TM gives C12H32N2Se9 in C2 a calculated smallest direct gap of 1.690 eV.
r2SCAN+D3(BJ)-ATM gives rhombohedral Y5O in #166 a volume per atom of 26.4 Å³ per atom.
r2SCAN+SOC predicts that trigonal TiNbInC in #164 has a formation energy from the elements of -0.70 eV per atom.
DFT-r2SCAN gives WIr2Co in I4/mmm a density of 18.84 g/cm^3, an average distance from each atom to its closest neighbor of 2.681 angstrom, a lattice constant a of 3.845 angstrom, a unit-cell parameter c of 7.476 angstrom and a smallest separation between any tungsten atom and another atom of 2.681 angstrom.
PET-OMat-S (machine-learned potential) predicts that tetragonal Pd2Co3Pt2Ni in #119 (+1.5% biaxial strain in the (100) plane) has a volume per atom of 13.5 Å³ per atom.
Measurements on BiTe (Fm-3m) find a volume of 33.85 Å³/atom (diffraction). BEEF-vdW gives BiTe in Fm-3m a volume per atom of 35.5 Å³ per atom.
r2SCAN+rVV10 gives hexagonal Cd3PtGa3Ge2 in #189 (remark: doubtful) a D(E) averaged from about 0.2 eV below to about 0.2 eV above EF of 0.373 states/eV per atom.
DFT-HSE06 gives Mn7NiN2 in P4/mmm (on the lattice of Mn7PdN2) (remark: doubtful) a net magnetization of 1.28 μB/atom.
WC gives rhombohedral NaBiS2 in #160 a directional harmonic mean hole mass ⟨1/mh*⟩⁻¹ of 0.879 m0.
As measured, NaAlSiO4 (nepheline, P63) has a Poisson's ratio of 0.24 (natural mineral, Southeast Tuva). DFT-PBEsol gives tetragonal NaAlSiO4 in #82 a C33 of 86.33 GPa, a C44 of 36.16 GPa, a polycrystalline Poisson's ratio ν (Hill average) of 0.254, a longitudinal sound velocity vl (polycrystalline) of 6.378 km/s, an aggregate shear-wave velocity VS of 3.660 km/s and a θD from the mean sound velocity of 508.9 K.
DFT-HSE06 gives cubic perovskite SrNbO3 in Pm-3m a D(E) averaged from about 0.2 eV below to about 0.2 eV above EF of 0.195 states/eV per atom.
MACE-MPA-0 (machine-learned potential) gives hexagonal Ta6AlGaP in #174 a polycrystalline shear modulus in the Voigt-Reuss-Hill approximation of 82.89 GPa, a Hill-averaged Young's modulus of 218.5 GPa, a C11 of 301.6 GPa, a C12 of 143.5 GPa, a C13 of 156.1 GPa and a C33 of 288.1 GPa.